compound & symmetry & experimental value & functional & theoretical band gap [eV] \\
\hline
rock-salt CaSe & - & band gap = 3.85 eV (NaCl structure, 2 K, indirect, X-Gamma) & r2SCANh & 3.10 \\
Co$_{3}$S$_{4}$ & Fd-3m, no. 227 & - & r2SCAN+D4 & 0.44 \\
Bi$_{4}$O$_{3}$(BO$_{3}$)$_{2}$ & P2$_{1}$/c, no. 14 & band gap = 3.02 eV & HSEsol & 4.01 \\
monoclinic PbCrO$_{4}$ & - & band gap = 2.3 eV (monazite, monoclinic P21/n, optical absorption) & rVV10 & 1.76 \\